Computed values

KTlI2 in P-3m1 by PBE (remark: without LO-TO splitting) => highest phonon wavenumber at q = 0 (without LO–TO splitting) 106 1/cm
LaYTaNbO8 in P2, biaxially strained by +0.75% in the (001) plane by CHGNet 0.3.0+D3(BJ) (machine-learned potential) => elastic strain energy 0.788 meV/atom, average in-plane normal stress (+ tensile, − compressive) 1.227 GPa
GeS2 (germanium disulfide) in P4_2/mnm by PET-OMAD-S (machine-learned potential) => average volume per atom 19.6 Å^3/atom; vs experimental value: GeS2 (I-42d): volume = 22.88 Å³/atom (diffraction)
ZrMoN2 in P-3m1, biaxially strained by +0.5% in the (0001) plane by PBEsol => average volume per atom 10.9 Å^3/atom
BaSrRu2O6 in P4/mmm, +2% strain applied along the [110] axis by PBE => lattice constant a 4.032 angstrom, lattice constant c 7.979 angstrom, density ρ 6.697 g cm⁻³, average nearest-neighbour interatomic distance 2.159 angstrom, shortest O–X distance (X in the first shell) 1.971 angstrom, longest center-to-vertex distance in the O coordination polyhedron 2.019 angstrom
HfZrO4 (HZO) in I4_1/a by vdW-DF-cx (remark: doubtful: it includes the strain energy of another functional's geometry) => energy relative to the R-3m phase -21.20 meV/atom
PdFe in C2/m by optB86b-vdW => magnetization M 1.58 μ_B/atom; vs experimental value: Fe0.5Pd0.5 (alloy, Fm-3m): saturation moment per atom = 1.586 μB
TiCo2Ni in P4/mmm, +1.6% biaxial strain in the (100) plane, other dimensions held by r2SCAN (remark: doubtful) => magnetization M 0.45 μ_B/atom
NaCl-type cadmium selenide by PET-MAD-S 1.6 (machine-learned potential) => average volume per atom 22.9 Å^3/atom; vs experimental value: CdSe (P63mc): volume = 28.05 Å³/atom (diffraction)
gamma-CuI in F-43m by LDA (remark: doubtful: it includes the strain energy of another functional's geometry) => energy relative to wurtzite -2.48 meV/atom
MnPd in C2/m by PBEsol => shortest Pd–X distance (X in the first shell) 2.648 angstrom, longest center-to-vertex distance in the Pd coordination polyhedron 2.903 angstrom
w-boron nitride, uniaxial ε_[11-20] = -2.4%, ε⊥ = 0 by PBE (remark: without LO-TO splitting) => highest phonon wavenumber at q = 0 (without LO–TO splitting) 1129 1/cm; vs experimental value: unstrained BN (hexagonal, AA' stacking, P63/mmc): highest zone-centre phonon = 1366 cm⁻¹ (Raman spectroscopy)
TiPtNi2Si4 in Pm by PBEsol => lattice constant a 5.635 angstrom, b-axis lattice constant 3.076 angstrom, lattice constant c 6.165 angstrom, density ρ 7.345 g cm⁻³, average nearest-neighbour interatomic distance 2.362 angstrom, conventional unit-cell parameter β 90.92 deg
W7Mo in P-4m2, +1.6% uniaxial strain along [001], other dimensions held by PBE => average nearest-neighbour interatomic distance 2.625 angstrom, shortest W–X distance (X in the first shell) 2.542 angstrom, longest center-to-vertex distance in the W coordination polyhedron 3.147 angstrom
GeBiSbTe4, freestanding sheet, +2% in-plane uniaxial strain perpendicular to the shortest lattice vector, other dimensions fixed by LDA (remark: doubtful) => E_vac − E_VBM 5.58 eV
NbWMo2Te8 in P-6m2 by r2SCAN => near-Fermi-level density of states (DOS, window half-width ≈ 0.4 eV) 0.261 states/eV per atom
NiCO3 (nickel carbonate) in R-3c by LDA+U => conduction-band effective mass 3.09 m_e
simple cubic Bi in Pm-3m by PBEsol (remark: doubtful) => Fermi velocity averaged over the Fermi surface 17.06 10⁵ m/s
chalcopyrite copper indium sulfide by HSE06 => calculated band gap 0.71 eV; vs experimental value: band gap = 1.55 eV (chalcopyrite, direct)
Ge3C in P3m1 by PET-OMat-S (machine-learned potential) (remark: without LO-TO splitting) => highest phonon wavenumber at q = 0 (without LO–TO splitting) 572 1/cm
NaCsGeF6 in F-43m by PET-MAD-S 1.6 (machine-learned potential) => compression modulus 29 GPa
LaCeCu2Sn2 in P-6m2 by r2SCAN (remark: doubtful: it includes the strain energy of another functional's geometry) => formation enthalpy -0.59 eV atom⁻¹
SbGa4P3As2 in R3m by AM05 => near-Fermi-level density of states (DOS, window half-width ≈ 0.2 eV) 0.226 states/eV per atom
PdMnTe2Se2 in P2/m by r2SCAN => magnetization M 0.50 μ_B/atom
CdZnPbO4 in Pmma by r2SCAN => Debye temperature derived from elastic moduli 332.6 K
HgZnTe2 in P3m1, +0.5% strain applied along the [0001] axis by PBEsol => lowest Γ-point phonon frequency excluding acoustic modes (imaginary reported as negative) 22.13 1/cm
IrCoNi2Si4 in Pm, biaxially strained by +2.4% in the (001) plane by GFN1-xTB (tight binding) (remark: doubtful: it relaxed to a cell whose proportions differ from the given one's by over 8%) => average volume per atom 14.1 Å^3/atom
InF3 (indium fluoride) in Pm-3m, biaxially strained by -1.2% in the (001) plane by PBEsol => average volume per atom 17.3 Å^3/atom; vs experimental value: unstrained InF3 (R-3c): volume = 15.19 Å³/atom (diffraction)
AlCu in R-3m, +2.4% biaxial strain in the (10-10) plane by PBE => average volume per atom 14.1 Å^3/atom; vs experimental value: unstrained AlCu (C2/m): volume = 14.03 Å³/atom (diffraction)
SnGeO4 in Cmmm by r2SCAN => harmonic average of the effective mass of holes over crystal directions 1.372 m_e
TiVGe4 in F222, +2% strain applied along the [010] axis by PET-OMat-S (machine-learned potential) => average volume per atom 15.7 Å^3/atom
ScAlN2 in R-3m by PBEsol => calculated band gap 0.44 eV